According to vdW-DF-cx, KOsF<sub>6</sub> (R-3) has a total magnetic moment per atom of 0.38 μB per atom.

According to GLLB-SC, Pb2SnTiO6 (Fm-3m) (+2.25% biaxial strain in the (001) plane) has a calculated electronic band gap of 4.06 eV.

At the HSE06 level, Pb2ZnTe3 (Immm) shows a calculated electronic band gap of 0.00 eV.

At the HSE06+D3(BJ) level, C6H3Cl2NO2 (P21/m) (at 4 GPa) shows an electron effective mass of 1.75 m0.

According to PET-MAD-S 1.6 (machine-learned potential), KPdF<sub>3</sub> (Pm-3m) has a V/N of 15.3 Å³/atom.

At the AM05 level, LaInS<sub>2</sub> (R-3m) shows a calculated E<sub>g</sub>^dir of 2.062 eV.

According to r2SCAN, La<sub>4</sub>CoNi<sub>3</sub>O<sub>10</sub> (P-1) has a highest spin moment of any atom of 1.598 μB.

At the PBEsol level, AmO<sub>2</sub> (I4<sub>1</sub>/amd) shows a V/N of 16.6 Å³/atom. When AmO2 (Fm-3m) is measured, the volume is 12.95 Å³/atom (diffraction).

According to LAK, B<sub>2</sub>Sb<sub>3</sub>N<sub>4</sub>P (I-4m2) has a DOS within ~0.2 eV of E<sub>F</sub> of 0.352 states/eV per atom.

At the PBEsol level, Cu<sub>3</sub>AuPd<sub>6</sub> (C2) (remark: doubtful: the average over energy may be far from the value at the Fermi level itself, and can even change the other way) shows a DOS within ~0.2 eV of E<sub>F</sub> of 1.034 states/eV per atom.

According to DD-r2SCANH, C<sub>18</sub>H<sub>14</sub>O<sub>2</sub>Se<sub>2</sub> (P-1) (biaxial ε<sub>∥</sub> = -0.75%, (010) plane) (remark: doubtful: the k-mesh, or the interpolation on it, may be too coarse) has a calculated electronic band gap of 1.18 eV.

According to LDA, L12 TaRh<sub>3</sub> has a C44 of 220.6 GPa, a Poisson's ratio (Voigt–Reuss–Hill average) of 0.263, a longitudinal sound speed in the polycrystalline material of 6.148 km/s, an isotropic aggregate V<sub>S</sub> of 3.486 km/s and a θ<sub>D</sub> from elastic constants of 479.5 K.